Compound, Space group, Case, experiment, Functional, Remark, Result
rhombohedral Sc3MoO6, No. 148, -, -, PBEsol, -, maximum local spin moment 1.744 μB
RuPdP, F-43m, "Co substituting for Pd, 1 in 8", -, PBEsol, -, DOS near EF (about ±0.4 eV) 0.504 states/eV per atom
trigonal Sc3RuCoGa4, No. 143, "neutral Sc vacancy defect, 27-atom supercell, referenced to the pure elements", -, r2SCAN, -, energy of formation 3.31 eV
orthorhombic Ti4W4Co4NiPt3, No. 71, -, -, MACE-MPA-0 (machine-learned potential), -, V/N 14.1 Å³ per atom
orthorhombic CSn2Pb, No. 31, -, -, HSE06, -, calculated band gap 0.00 eV
Ru2RhPt, P4mm, "(110) surface, 7.6 Å film", -, r²SCAN+rVV10, -, WF 5.21 eV
orthorhombic LaCoC2, No. 38, -, -, BEEF-vdW, -, calculated band gap 0.00 eV
tetragonal SrPb2SnTe4, No. 123, -, -, HLE17, -, calculated band gap 1.31 eV
Ti2Nb4CN5, P1, -, -, r2SCAN, -, lattice constant a 4.361 Å; cell length b 5.363 Å; lattice parameter c 6.188 Å
trigonal NbTi2Si3C6, No. 156, "In-for-Ti substitution (site 1 of 2), 1/6 substitution", -, HSE06, -, DOS near EF (about ±0.4 eV) 0.126 states/eV per atom
Mg5CdS6, -, "slab model of the (010) surface, thickness ≈ 11 Å, indexed as {110} in the underlying cubic cell", -, PBEsol, -, lattice constant a 6.400 Å; cell length b 6.401 Å; average distance from each atom to its closest neighbor 2.501 Å; thickness between the outermost atoms 9.462 Å
A15 Mo3Ir, -, "In-for-Ir substitution, 1/8 substitution", -, MACE-MPA-0 (machine-learned potential), -, energy of substitution 1.44 eV
rhombohedral Sr2NiCu, No. 160, "(11-20) facet, t_film = 4.2 Å", -, BEEF-vdW, -, DOS near EF (about ±0.2 eV) 0.772 states/eV per atom
Sn2PtSe6, C2/m, "Bi substituting for Se (next to 1 Pt and 2 Sn), 1 in 18", -, rVV10, doubtful: it relaxed to a cell whose proportions differ from the given one's by over 8%, energy of substitution 0.90 eV
tetragonal VMn2Al5, No. 139, "(1 0 0) facet, t_film = 5.7 Å", -, PBEsol, -, WF 4.59 eV
orthorhombic YAgSeTe, No. 35, -, -, BLYP, -, calculated width of the largest electronic gap close to EF 0.689 eV; calculated gap between the highest occupied and lowest unoccupied levels 0.689 eV
tetragonal ThRh2B2C, No. 139, "(1 0 0) facet, t_film = 7.7 Å", -, r2SCAN, -, WF 4.14 eV
tetragonal La5InTe4, No. 87, -, -, r²SCAN+D4, -, DOS near EF (about ±0.4 eV) 0.489 states/eV per atom
monoclinic Hf2Nb2CN3, No. 10, "(1 1 0) facet, t_film = 13.3 Å", -, HSE06, -, WF 3.64 eV
cubic K2NiF6, No. 225, -, a = 8.11 Å (cubic), HSE06, -, lattice constant a 8.205 Å; crystal density 3.017 g/cm3; average distance from each atom to its closest neighbor 2.022 Å; shortest interatomic distance 1.767 Å
CoNi3Cu2, P4mm, "(110) surface, 3.5 Å film", -, GAM, doubtful, spin polarization ratio near the Fermi energy -72.39 %
rhombohedral Y5N, No. 166, "(11-20) facet, t_film = 3.5 Å", -, r²SCAN+SOC, doubtful: it includes the strain energy of another functional's geometry, surface energy γ 1.13 J/m2
cubic TaSn, No. 198, "(0 0 1) facet, t_film = 13.5 Å", -, LDA, -, calculated band gap 0.00 eV
perovskite CaSnO3, -, "Pb-for-Sn substitution, 1/8 substitution", "undoped CaSnO3 (Pnma): band gap = 4.6 eV (powder, diffuse reflectance)", r²SCAN+rVV10, -, calculated width of the largest electronic gap close to EF 2.803 eV; calculated gap between the highest occupied and lowest unoccupied levels 2.803 eV